compound	space group	case	method	remark	result	experiment
barium strontium copper oxide BaSrCu12O8	P3_121, #152	-	r2SCAN+U	-	computed smallest direct band-gap energy Eg,dir 1.44 eV; computed band gap with SOC 1.37 eV	-
cesium iron aluminum hydride CsFeAlH6	C2/m, #12	-	r2SCAN+rVV10	-	formation enthalpy -0.2 eV/atom	-
BN	P63/mmc	-	DFT-r2SCAN	-	mean atomic volume 9 Å³ per atom	volume = 9.04 Å³/atom (diffraction)
hafnium indium phosphide Hf2InP	P6_3/mmc, #194	spin-orbit: if heavy	Ziman's formula (on r2SCAN's electron-phonon coupling, with PBEsol's spin-orbit correction)	-	relative increase in electron-phonon resistivity with temperature at room temperature in r²SCAN (spin-orbit correction included, if any) 0.351 % per K	-
BeZn3Al4Sb4Te4	Pm, #6	-	r2SCAN+rVV10	-	mean atomic volume 28 Å³ per atom	-
manganese iron nitride Mn3Fe2N3	I4/mmm, #139	-	DFT-r2SCAN	-	net spin moment 0.0 μ_B/atom	-
Na4Ca2N	P-3m1	-	DFT-r2SCAN	-	300 K resistivity of 8-nm-wide square nanowires calculated with the r²SCAN functional 14.5 μΩ·cm	-
Sc4Ir7Ge6	Im-3m	-	r2SCAN, quasi-harmonic to first order	-	average linear CTE at room temperature (r2SCAN) 8.5 ppm/°C; r²SCAN mean coefficient of linear thermal expansion (CLTE) between 300 and 1000 K 8.9 ppm/°C; average Grüneisen parameter at room temperature (r2SCAN) 1.97; thermal pressure coefficient αK_T at room temperature calculated with r²SCAN 4.86 MPa/K	-
calcium indium oxide Ca3In2O4	P-3m1, #164	-	DFT-r2SCAN	-	bulk modulus K 39 GPa	-
dimanganese nitride	P4_2/mnm, #136	-	DFT-r2SCAN	-	maximum magnetic moment on an individual atom 3.23 μ_B; net magnetization 0.00 T; spin polarization ratio at the Fermi energy (absolute value) 0.00 %; E(lowest non-FM order) − E(FM) -237 meV per magnetic atom	Mn2N (orthorhombic, Pbcn): ordered moment = 1.6 μB (for Mn, 120 K)
titanium tantalum oxide TiTa3O6	R-3, #148	temperature: 300, grain: 50	Boltzmann equation in PET-MAD, on a structure that the potential relaxed and DFT didn't	-	mean LTC at room temperature (phonon Boltzmann equation, machine-learned force field) 5.77 W/mK; largest eigenvalue of the κl tensor at room temperature (MLIP + BTE) 6.80 W/mK; smallest eigenvalue of κ_lat (ML potential, phonon BTE, T = 300 K) 5.26 W/mK; κL anisotropy (max/min) at room temperature from the phonon BTE with an ML potential 1.29; average lattice thermal conductivity without isotope scattering at room temperature from the Boltzmann transport equation with a machine-learned interatomic potential 5.77 W/mK; mean relative phonon linewidth at room temperature (BTE, machine-learning potential) 1.71 %	-
FeNi2Pd	P4/mmm	-	DFT-PBEsol	-	phonon-limited electrical resistivity at room temperature in the lowest-resistivity direction 2.56 μΩ·cm; mean spin polarisation of the phonon-limited current 91 %; magnitude of the average transport spin polarization (electron–phonon scattering only) 91 %; maximum spin polarization of the phonon-limited current over all directions 91 %	-
Zr2CoNiGeSb	P2_1/m, #11	(001) surface	DFT-r2SCAN	-	specific surface energy 1.5 J m-2	-
Cu(BF4)F	C2/m, #12	-	r2SCAN+U+rVV10	without LO-TO splitting	highest phonon wavenumber at q = 0 (without LO–TO splitting) 1261 cm^-1	-
ZrNb2C3	C2/m	-	r2SCAN with the coupling to phonons	-	r2SCAN electronic specific heat coefficient γ, including any spin-orbit correction 7.39 mJ/(mol K²)	-
lead lanthanum oxide Pb4La2O7	P-1, #2	-	r2SCAN with independent particles and HSE06's gap, at 589 nm	-	optical birefringence at λ = 589 nm (provided ħω is below the direct bandgap) 0.058; index of refraction at λ = 589 nm (if hν is below the direct bandgap) 2.29	-
AlSbAs2	Pnma, #62	(001) surface	r2SCAN+rVV10	-	VBM depth below vacuum 4.9 eV	-
CuPt-type In0.5Ga0.5P	-	bands: hse06, direction: fastest, kelvin: 300, field: 20, length: 50	ensemble Monte Carlo (on r2SCAN's valleys corrected by HSE06)	-	maximum electron drift velocity 2.19 10⁷ cm/s; field strength at which the electron drift velocity rises to 90% of its maximum 11 kV/cm; electron peak-velocity field 16 kV/cm; percentage fall in electron velocity from its maximum on doubling the field 26 %; electron drift velocity under an applied field of 20 kV/cm 2.08 10⁷ cm/s; mean electron energy ⟨E⟩ (F = 20 kV/cm) 0.259 eV	-
Fe-Co-Rh compound Fe3Co3Rh2	P4/mmm, #123	(110) surface	DFT-r2SCAN	-	specific surface energy 2.4 J m-2	-
Ca5Sb2Te2	Cmce, #64	-	r2SCAN+rVV10	-	crystal density 4.15 g/cm^3; decomposition energy (negative if stable) 33 meV atom⁻¹; cohesive energy (E_coh) 3.92 eV/atom	-
PZT 25/75	I4mm, #107	-	DFT-HSE06	-	net spin moment 0.0 μ_B/atom	-
NaTmZnS3	R3m	-	r2SCAN+rVV10	-	mean atomic volume 21 Å³ per atom	-
Cu2CdSiTe4	I-4	-	DFT-HSE06	-	computed electronic band gap 1.2 eV	-
indium gallium aluminum nitride InGa18AlN20	Pmm2, #25	-	DFT-r2SCAN	-	formation enthalpy -0.7 eV/atom	-
tantalum germanide Ta3Ge	Cmcm, #63	(131) surface	DFT-r2SCAN	-	specific surface energy 2.4 J m-2	-
anatase-type SnO2	I41/amd	temperature: 300, grain: 20	DFT-HSE06	-	lattice thermal conductivity (LTC) along the highest-LTC direction, HSE06-BTE, 300 K 28.75 W/mK; isotropic average of κl at room temperature in the absence of isotopic disorder (HSE06 Boltzmann transport calculation) 26.28 W/mK; Γ_4ph/Γ_total of heat-carrying modes (300 K, BTE, HSE06) 5.3 %; phonon mean free path at which the normalized cumulative κL reaches 0.5 (BTE with HSE06, T = 300 K) 56.9 nm; phonon thermal conductivity along a at room temperature from the BTE with HSE06 force constants 28.75 W/mK; κph,b (300 K, HSE06 BTE) 28.75 W/mK	SnO2 (rutile, P42/mnm): thermal conductivity = 55 W/(m K) (in the basal plane)
indium selenide In3Se4	R-3m, #166	-	DFT-r2SCAN	-	formation enthalpy -0.7 eV/atom	-
YAgMgTe3	R3m	-	r2SCANh	-	net spin moment 0.0 μ_B/atom	-
Bi2SeS2	R-3m, #166	temperature: 300	Boltzmann equation in r2SCAN+rVV10	-	average lattice thermal conductivity at room temperature from the Boltzmann transport equation with r2SCAN 2.41 W/mK; lattice thermal conductivity along the least conductive direction at room temperature (BTE, r2SCAN) 0.86 W/mK; max/min LTC anisotropy at room temperature (DFT-r2SCAN + BTE) 3.70; r2SCAN Boltzmann-equation mean phonon linewidth relative to frequency at room temperature 3.42 %; wave-like tunneling fraction of the lattice thermal conductivity at room temperature from the Boltzmann transport equation with r2SCAN 5.70 %	Bi2SeS2 (Pnma): thermal conductivity = 0.87 W/(m K) (polycrystal, 99% dense, 295 K, less the electrons' part, laser flash)
BiAsO3	Pc, #7	-	r2SCAN+D4	-	computed electronic band gap 3.3 eV	-
Y-Pt compound YPt	Cmcm, #63	-	G0W0@r2SCAN	-	excited-electron lifetime at 2 eV from one-shot GW 6.3 fs; inelastic mean free path of electrons at 2 eV from one-shot GW 2.2 nm; inelastic mean free path of electrons at 5 eV from one-shot GW 0.6 nm; G0W0 hole lifetime at 2 eV 9.3 fs; G0W0 hole inelastic mean free path at 2 eV 1.9 nm	-
zinc cobalt sulfide ZnCoS2	I-42d, #122	(102) surface	DFT-r2SCAN	-	specific surface energy 0.7 J m-2	-